Simulation summary

According to PBE, cubic ZrO2 (Fm-3m) has a theoretical min. direct gap of 3.757 eV. In the lab, ZrO2 (monoclinic, P21/c) shows a smallest direct gap of 5.3 eV (electron energy loss spectroscopy). According to HSE06@PBE, Hf2SiGeO8 (I-4) has a theoretical min. direct gap of 6.725 eV. At the HSE06 level, BaSrTi2O6 (Pmm2) shows a theoretical min. direct gap of 3.646 eV. Measurements on BaSrTi2O6 (alloy, Pm-3m) find a smallest direct gap of 3.96 eV (film, optical transmittance). According to PBE+D3(BJ), AlGa3As4 (P3m1) has a theoretical min. direct gap of 0.617 eV. Measurements on Ga0.75Al0.25As (alloy, F-43m) find a band gap of 1.81 eV (film, 300 K, direct, reflectivity). At the GW (G0W0@PBE) level, NbKS3 (R3m) shows a theoretical min. direct gap of 2.241 eV. According to HSE06@PBE, Mg2PBr (R3m) (-1% (11-20) biaxial strain) has a theoretical min. direct gap of 1.130 eV. At the mBJ level, rock-salt CaS (Fm-3m) (+4.5% [110]/[001] shear strain) (remark: doubtful) shows a theoretical min. direct gap of 0.288 eV. In the lab, unstrained CaS (NaCl type, Fm-3m) shows a smallest direct gap of 5.34 eV (single crystal, 2 K, direct gap at X point). According to GW (G0W0@PBE), Cu3NaO2 (R-3m) (at 2.5 GPa) has a theoretical min. direct gap of 2.537 eV. At the r2SCAN level, a freestanding sheet of Sb2Te3 (in-plane strain: -1%, biaxial) shows a theoretical min. direct gap of 1.097 eV. According to HSE06@PBE, SiGe (Imm2) has a theoretical min. direct gap of 1.690 eV. According to HSE06, 2H delafossite InCuO2 has a theoretical min. direct gap of 2.428 eV. At the HSE06@PBE level, Li2O (Fm-3m) (at 16 GPa) shows a theoretical min. direct gap of 8.283 eV. According to PBE+D3(BJ), CaHgF4 (Cmmm) has a theoretical min. direct gap of 2.558 eV. At the GW (G0W0@PBE) level, MgZnO2 (P3m1) (+2.4% biaxial strain in the (0001) plane) shows a theoretical min. direct gap of 3.326 eV. Measurements on MgZnO2 (alloy, P63mc) find a band gap of 4.5 eV (film). According to GW (G0W0@PBE), CdZnTe2 (P-4m2) has a theoretical min. direct gap of 1.329 eV. At the HSE06 level, LiIO3 (P63) (under uniaxial strain of +1% in the [0001] direction) shows a theoretical min. direct gap of 4.958 eV. At the RPBE level, MgZn3O4 (P3m1) (-2.4% biaxial strain in the (0001) plane) shows a theoretical min. direct gap of 1.421 eV. As measured, Mg0.25Zn0.75O (alloy, wurtzite, P63mc) has a band gap of 3.8 eV (film, 300 K, optical absorption). According to mBJ, Sn4Ge4SeTe7 (Cm) has a theoretical min. direct gap of 0.598 eV. At the PBE level, AlScN2 (P3m1) shows a theoretical min. direct gap of 2.835 eV. At the PBE level, Al2PAs (P-4m2) (+5.4% shear strain between [100] and [001]) shows a theoretical min. direct gap of 1.292 eV. According to PBE, 4H-ZnS (-1.5% (0001) biaxial strain) has a theoretical min. direct gap of 2.075 eV. Experimentally, unstrained ZnS (4H, P63mc) has a band gap of 3.85 eV. At the HSE06 level, MgCd3S2Se2 (Amm2) (-2.4% biaxial strain in the (010) plane) shows a theoretical min. direct gap of 2.191 eV. According to HSE06+D4, Bi2Na3K3 (P-6m2) has a theoretical min. direct gap of 0.339 eV. At the PBE0@PBE level, 3R-MoS2 (R3m) (+0.75% (0001) biaxial strain) shows a theoretical min. direct gap of 2.829 eV. According to HSE06, a freestanding sheet of Zn3CdO4 has a theoretical min. direct gap of 3.619 eV. According to HSE06@PBE, ZnSe (P4/nmm) has a theoretical min. direct gap of 2.470 eV. Experimentally, ZnSe (F-43m) has a band gap of 2.58 eV (298 K). According to SCAN, InCu2ScO4 (P312) has a theoretical min. direct gap of 1.556 eV. According to HSE06@PBE, BiSbSe3 (Cc) (+2% biaxial strain in the (100) plane, other dimensions held) has a theoretical min. direct gap of 1.637 eV. At the HSE06@PBE level, Ga3AlN4 (Pm) (-1.5% biaxial strain in the (001) plane) shows a theoretical min. direct gap of 3.604 eV. Experiment gives Ga3AlN4 (alloy, P63mc) a band gap of 3.95 eV (film, 106 nm, 300 K, spectroscopic ellipsometry). At the PBE level, MgZnSe2 (P63mc) shows a theoretical min. direct gap of 1.542 eV. According to HSE06, AlIn2Sb3 (P3m1) has a theoretical min. direct gap of 0.535 eV. According to GLLB-SC, Li5Cl4Br (Immm) (-1.2% (010) biaxial strain) has a theoretical min. direct gap of 9.308 eV.